Computed values

Q: What does r2SCAN meta-GGA give for the orthorhombic CoPd (100) surface [Pmmn] (5.3 Å thick film)?
A: The calculated band-gap energy is 0.00 eV.
Measurements on bulk Pd0.5Co0.5 (alloy) find a band gap of 0 eV (metallic, no gap).

Task: estimate the revPBE result for zinc-blende ZnS [F-43m].
Answer: calculated band-gap energy 2.04 eV
As measured, ZnS (F-43m) has a band gap of 3.68 eV (zinc blende, direct, bulk).

Q: What does DFT (PBE) give for the α-quartz SiO2 (0001) surface (7.3 Å thick film)?
A: The calculated band-gap energy is 3.69 eV.
Experimentally, bulk SiO2 (quartz, P3121) has a band gap of 9.0 eV (approximate).

Task: estimate the DFT (PBE) result for tetragonal ordered Sc0.5Al0.5N [P4/mmm].
Answer: calculated band-gap energy 0.70 eV

Q: What does DFT (PBE) give for PtAg [P4/mmm]?
A: The calculated band-gap energy is 0.00 eV.

Q: What does HSE06 hybrid DFT give for a sheet of GeSb2Se4 [R3m] (1 layer)?
A: The calculated band-gap energy is 0.30 eV.

Task: estimate the HSE06@PBE result for Al3GaP4 [P-43m].
Answer: calculated band-gap energy 2.31 eV

Q: What does DFT (PBEsol) give for beta-Sn [I4_1/amd]?
A: The calculated band-gap energy is 0.00 eV.
In the lab, it shows a band gap of 0 eV (a metal, no gap).

Q: What does DFT-LDA give for trigonal HfSSe [P3m1]?
A: The calculated band-gap energy is 0.41 eV.

Q: What does r²SCAN+D3(BJ) give for a freestanding sheet of monoclinic ordered W0.5Mo0.5O2 [Cm] (number of layers: 5)?
A: The calculated band-gap energy is 0.93 eV.

Task: estimate the DFT (PBE) result for a (0001) film of Co (about 10 Å thick, with Ir for the outermost Co).
Answer: calculated band-gap energy 0.00 eV

Q: What does vdW-DF-cx give for a film, in (110) orientation, of BP (roughly 10 Å in thickness, outermost P sites occupied by N)?
A: The calculated band-gap energy is 0.73 eV.

Task: estimate the DFT (PBEsol) result for rhombohedral Cs6OBr4 [R-3c].
Answer: calculated band-gap energy 2.06 eV

Q: What does DFT (PBE) give for the monoclinic Si2CGe (010) surface [Cm] (3.5 Å thick film)?
A: The calculated band-gap energy is 0.89 eV.

Q: What does DFT (PBE) give for monoclinic Cd2ZnSSe2 [Cm]?
A: The calculated band-gap energy is 0.76 eV.

Q: What does HSE06@PBE give for the (100) surface of Tl2ZnGeSe4 [I-42m] (7.9 Å film)?
A: The calculated band-gap energy is 1.35 eV.

Task: estimate the HSE06 hybrid DFT result for a freestanding sheet of MoSeTe.
Answer: calculated band-gap energy 0.00 eV

Q: What does TPSS give for the (110) surface of Cd2V2O7 [C2/m] (5.5 Å film)?
A: The calculated band-gap energy is 2.63 eV.

Q: What does HSE03 give for TiSiC2 [P3m1]?
A: The calculated band-gap energy is 1.54 eV.

Task: estimate the HSE06 hybrid DFT result for Rh2O3(II)-type In2O3.
Answer: calculated band-gap energy 2.46 eV
In experiments on In2O3 (cubic bixbyite, Ia-3), the band gap is 2.9 eV (indirect).

Task: estimate the HSE06@PBE result for AlN.
Answer: calculated band-gap energy 5.38 eV
When AlN (P63mc) is measured, the band gap is 6.2 eV (2H, 300 K).

Task: estimate the r2SCAN meta-GGA result for the hexagonal CdZn2Se3 (10-10) surface [P6_3mc] (3.5 Å thick film).
Answer: calculated band-gap energy 2.36 eV

Q: What does DFT-LDA give for rhombohedral Sc4ZrTi2O12 [R-3]?
A: The calculated band-gap energy is 2.88 eV.

Q: What does r2SCAN meta-GGA give for the (001) surface of FeTi2S2Se2 [C2/m] (10.5 Å film) (remark: doubtful)?
A: The calculated band-gap energy is 0.00 eV.